| Formula | Symmetry | Case | Method | Remark | Result | observed |
|---|---|---|---|---|---|---|
| YCu5S4 | P-31m | - | r2SCAN+rVV10 | - | density ρ 5.35 g/cc; ΔE vs. competing phases 31 meV/atom; E_coh per atom 4.48 eV per atom | - |
| Mo3Mn8In | No. 115 | - | r2SCAN | - | density ρ 8.11 g/cc; ΔE vs. competing phases 147 meV/atom; E_coh per atom 3.62 eV per atom; total DOS at the Fermi energy 0.72 per eV per atom | - |
| MgMoN2 | R3m | - | r2SCAN | - | density ρ 6.32 g/cc; ΔE vs. competing phases 39 meV/atom; E_coh per atom 5.26 eV per atom | - |
| GeBi2Se | I4/mmm | - | r2SCAN+D4 | - | volume 28 Å³/atom | - |
| SrZr2O5 | No. 189 | - | r2SCAN | - | calculated band gap 3.6 eV | - |
| K2NiAs2(100) surface | No. 63 | spin polarisation off | r2SCAN | - | specific surface energy 0.4 J/m^2 | - |
| LaCu2Au4 | No. 166 | - | r2SCAN | - | E_form -0.3 eV per atom | - |
| Zr4Nb4Al5 | No. 12 | - | the learned potential PET-MAD, at its own relaxed structure and not DFT's | - | mean atomic volume of the MLFF-optimized structure 18.73 Å³/atom; MLIP formation energy (MLIP-relaxed structures) -0.373 eV per atom; MLIP energy above competing phases (MLIP-relaxed structures) 68 meV/atom | - |
| KBa2SrCrTiRu2O12 | No. 160 | - | r2SCAN | - | net moment per magnetic atom from an unconstrained noncollinear calculation 0.00 μ_B | - |
| Ge3N4 | P31c | - | the RPA on the bulk modulus (on r2SCAN's orbitals) | - | bulk modulus K calculated within the RPA 188 GPa | bulk modulus = 178 GPa (α) |
| KBa2RuNb2O9 | No. 164 | - | r2SCAN | - | E_form -2.7 eV per atom | - |
| CuO | No. 131 | - | r2SCAN+U+rVV10 | - | largest site-resolved magnetic moment 0.64 μ_B; μ0M 0.00 T; energy by which FM order is favored over the best competing order -25 meV per magnetic atom | CuO (C2/c): ordered moment = 0.64 μB (for Cu) |
| Mg2Sn3O8 | No. 186 | - | r2SCAN | - | calculated band gap 2.9 eV | - |
| LiMnSb | No. 129 | - | r2SCAN+rVV10 | - | volume 21 Å³/atom | - |
| LuFe | No. 63 | - | r2SCAN | - | bulk modulus K 67 GPa | - |
| Sr3La2Sb4 | P41 | - | r2SCAN | - | net magnetization 0.0 μB per atom | - |
| BaMnF6 | No. 166 | - | r2SCAN+U | the magnetic order is undecided | largest site-resolved magnetic moment 2.50 μ_B; μ0M 0.32 T; energy by which FM order is favored over the best competing order 0.0 meV per magnetic atom | - |
| CaCu3O4 | No. 223 | - | LDA+U | - | spin-spiral twist rate from the generalised Bloch theorem 0 ° per nm | - |
| Eu3Dy2Si3 | No. 140 | - | r2SCAN | - | volume 26 Å³/atom | - |
| PaNiAg4 | P21/m | - | r2SCAN | - | density ρ 11.43 g/cc; ΔE vs. competing phases 21 meV/atom; E_coh per atom 3.84 eV per atom; total DOS at the Fermi energy 0.43 per eV per atom | - |
| (NO2)Zr6(SO4)5F15 | P1 | - | r2SCAN | - | volume 17 Å³/atom | - |
| Al2NbVTe6 | No. 156 | - | r2SCAN+rVV10 | the magnetic order is undecided | largest site-resolved magnetic moment 2.53 μ_B; μ0M 0.10 T; energy by which FM order is favored over the best competing order 0.0 meV per magnetic atom | - |
| CoPd2Au4Zn5 | P4/mmm | - | r2SCAN | - | largest site-resolved magnetic moment 1.56 μ_B; μ0M 0.00 T; magnitude of the spin polarisation of the Fermi-level density of states 0.00 %; energy by which FM order is favored over the best competing order -54.1 meV per magnetic atom | - |
| Nb6NiCu | No. 200 | - | r2SCAN | the magnetic order is undecided | net magnetization 0.1 μB per atom | - |